Simulation summary

DFT (PBEsol) gives MgLaCu2 [No. 225] (under biaxial strain of +2.4% in the (111) plane) (remark: without LO-TO splitting) a maximum zone-center phonon frequency (no LO-TO splitting) of 238 cm^-1.

hybrid DFT (HSE06) predicts that Mg3MoP4 [Pmn21] has a largest Mg–ligand distance in the first coordination shell of 2.591 Å.

DFT (r2SCAN) predicts that InAlPAs [R3m] has a lattice parameter a of 4.096 Å, a lattice parameter c of 40.13 Å, a mass per unit volume of 4.233 g/cc and an avg. NN distance r_NN of 2.465 Å.

PET-OMat-S (machine-learned potential) gives ordered Sr0.5Ba0.5TiN2 [No. 99] an average volume per atom of 15.6 Å^3/atom.

DFT (r2SCAN) predicts that Ba2AlNbO6 [Fm-3m] (remark: doubtful) has a m_e* of 1.08 m0.

LAK predicts that Ga2AlAsSb2 [No. 156] (under uniaxial strain of +1.5% in the [0001] direction) has a density of states N(E) averaged over approximately E_F ± 0.2 eV of 0.019 states/eV per atom.

DFT (PBEsol) gives La3AlS [No. 221] a wavenumber of the lowest-lying optical phonon at the Brillouin zone centre (negative if imaginary) of 38.46 cm^-1.

SCAN+rVV10 predicts that Nb4VN5 [No. 38] has a density of states N(E) averaged over approximately E_F ± 0.2 eV of 0.116 states/eV per atom.

r²SCAN+SOC predicts that RbLiBr2 [Immm] (+1.5% uniaxial strain along [100]) has an average volume per atom of 31.8 Å^3/atom. Experiment gives unstrained RbLiBr2 (Cmcm) a volume of 31.56 Å³/atom (diffraction).

rev-vdW-DF2 gives Sc2ZrN3 [No. 71] an average volume per atom of 11.5 Å^3/atom.

r²SCAN+D3(BJ) gives B-V2O5 [No. 15] (+4.5% shear, axes [001] and [010]) a one-third of the trace of the high-frequency dielectric tensor of 7.830 and a mean long-wavelength refractive index of 2.798. When unstrained V2O5 (Pmmn) is measured, the electronic permittivity is 4 and the refractive index is 2.42.

hybrid DFT (HSE06) predicts that ordered In0.8Al0.2P0.2As0.8 [No. 44] (at 3 GPa) has a lattice parameter a of 4.165 Å, a length of lattice vector b of 4.165 Å, a lattice parameter c of 29.49 Å, a mass per unit volume of 5.302 g/cc, an avg. NN distance r_NN of 2.532 Å and a shortest center-to-vertex distance in the In coordination polyhedron of 2.531 Å.

PET-OMAD-S+D3(BJ) (machine-learned potential) gives Hf3S3Se2Te [No. 146] (remark: without LO-TO splitting) a maximum zone-center phonon frequency (no LO-TO splitting) of 303 cm^-1.

DFT (r2SCAN) predicts that NbZr2C [No. 63] has a mass per unit volume of 7.121 g/cc, an avg. NN distance r_NN of 2.359 Å, a lattice parameter a of 3.161 Å, a length of lattice vector b of 11.00 Å, a lattice parameter c of 7.712 Å and a mean Zr-site bond distance (CN = 5) of 2.692 Å.

PET-OMat-S (machine-learned potential) gives ordered Al3Mo0.5W0.5Co2 [No. 139] a Voigt–Reuss–Hill shear modulus of 85.72 GPa, an E_VRH of 222.3 GPa, a C11 of 298.5 GPa, a C12 of 115.1 GPa, a C13 of 149.8 GPa and a C33 of 219.8 GPa.

B1WC predicts that Y2ScCu2AgO6 [No. 5] (remark: doubtful: it includes the strain energy of another functional's geometry) has an alloy formation enthalpy from the C2/m parent compounds Y2ScCu3O6 and Y2ScAg3O6 of 13.00 meV atom⁻¹.

hybrid DFT (HSE06) predicts that ordered MgS0.25Se0.5Te0.25 [No. 12] (remark: doubtful) has a m_e* of 0.28 m0.

DFT (PBEsol) gives Hf2InN [R-3m] a room-temperature resistivity of 21.8 μΩ cm.

Hartree-Fock predicts that AgLiCdSiS4 [I-4] has a calculated minimum direct band gap of 9.417 eV.

PET-MAD-S 1.6+D3(BJ) (machine-learned potential) gives TeO3 [No. 167] (under biaxial strain of -2% in the (0001) plane) an average lattice thermal conductivity at 300 K of 69.86 W/m-K, a κ_lat ⊥ c at 300 K of 59.76 W/m-K, a lattice contribution to the c-axis thermal conductivity at 300 K of 90.05 W/m-K and a κ_l,avg (300 K, no isotope scattering) of 73.15 W/m-K.

PET-OMat-S (machine-learned potential) gives ordered WSi0.5Ge0.5 [No. 65] a Voigt–Reuss–Hill shear modulus of 50.43 GPa, an E_VRH of 139.4 GPa, a polycrystalline Poisson's ratio ν (Hill average) of 0.382, a polycrystalline longitudinal elastic wave velocity v_l of 4.552 km s⁻¹, an isotropic aggregate V_S of 1.989 km s⁻¹ and a Debye temperature from elastic constants of 269.6 K.

DFT (r2SCAN) gives AgGeSb [No. 216] a density of states N(E) averaged over approximately E_F ± 0.2 eV of 0.215 states/eV per atom and a Fermi velocity averaged over the Fermi surface of 5.654 10⁵ m/s.

hybrid DFT (HSE06) predicts that wurtzite BP [P63mc] (-3% biaxial strain in the (0001) plane, other dimensions held) has a calculated minimum direct band gap of 3.582 eV. In experiments on BP (F-43m), the smallest direct gap is 4.25 eV (film, photo- and electroreflectance).

vdW-DF3-opt2 gives MgZn3S4 [P-43m] an average volume per atom of 20.3 Å^3/atom.